At the PET-OMat-S (machine-learned potential) level, BaHg2SnSe4 (I222) shows a polycrystalline shear modulus in the Voigt-Reuss-Hill approximation of 13.29 GPa, a VRH Young's modulus of 34.73 GPa, a Poisson's ratio (Voigt–Reuss–Hill average) of 0.306, a v_L (polycrystal) of 2.699 km/s, a S-wave velocity of the polycrystalline material of 1.425 km/s and an elastic Debye temperature θ_D of 151.2 K.
At the GGA-PBE level, an ultrathin sheet of As2Te3 (biaxially strained in plane by +1.2%) shows an E_vac − E_VBM of 4.9 eV.
According to DFT-LDA, an ultrathin sheet of GeBi2Se2Te2 (remark: doubtful) has an E_vac − E_VBM of 5.9 eV.
At the GGA-PBE level, hcp Ru (P63/mmc) shows a lowest ω_opt(Γ) (< 0 if imaginary) of 187.2 1/cm.
At the PBE+D3 level, CdHgZn2S4 (P3m1) shows a calculated VBM–CBM gap of 0.7 eV.
In the lab, unstrained RbLaS2 (R-3m) shows a volume of 30.54 Å³/atom (293 K, diffraction). According to WC, RbLaS2 (R-3m) (-2% (0001) biaxial strain) has a cell volume per atom of 29 Å^3/atom.
Experiment gives CuS (P63/mmc) a volume of 17.04 Å³/atom (diffraction). According to GGA-PBEsol, CuS (P63mc) has a cell volume per atom of 17 Å^3/atom.
At the PET-OMat-S (machine-learned potential) level, Mn2Co4GeSb (R-3m) shows a lowest ω_opt(Γ) (< 0 if imaginary) of 119.9 1/cm.
According to r²SCAN, Mg4Ag3Au (Im-3m) has an a-axis length of 6.584 Å, a calculated density of 7.188 g cm⁻³, a mean NN distance of 2.851 Å, a minimum first-shell distance around Mg of 2.851 Å and a maximum distance from Mg to its first-shell neighbors of 2.851 Å.
According to GGA-PBEsol, Li5HfP3 (C2/c) has a cell volume per atom of 17 Å^3/atom.
According to GGA-PBEsol, Fe3CoPdNi7 (Pmm2) (+1.5% (001) biaxial strain) has an a-axis length of 3.580 Å, a lattice constant b of 3.621 Å, a lattice parameter c of 10.30 Å, a calculated density of 9.248 g cm⁻³, a mean NN distance of 2.458 Å and a minimum first-shell distance around Fe of 2.427 Å.
According to GGA-PBEsol, Ni3Fe (R-3m) (+3% biaxial strain in (0001), no Poisson relaxation) has a calculated VBM–CBM gap of 0.0 eV.
At the GGA-PBEsol level, Ti2Ag (I4/mmm) (cell parameters taken from Zr2Ag) shows a lowest ω_opt(Γ) (< 0 if imaginary) of 74.98 1/cm.
At the GGA-PBEsol level, an ultrathin sheet of ScSbSeTe2 (biaxially strained in plane by +2.4%) (remark: doubtful) shows a CBM depth below vacuum of 5.2 eV.
At the GGA-PBE level, PbSnSeTe (P4/mmm) shows a cell volume per atom of 32 Å^3/atom.
According to PBE+rVV10L, MnCo (P4/mmm) (on the lattice of MnPd) has a calculated VBM–CBM gap of 0.0 eV.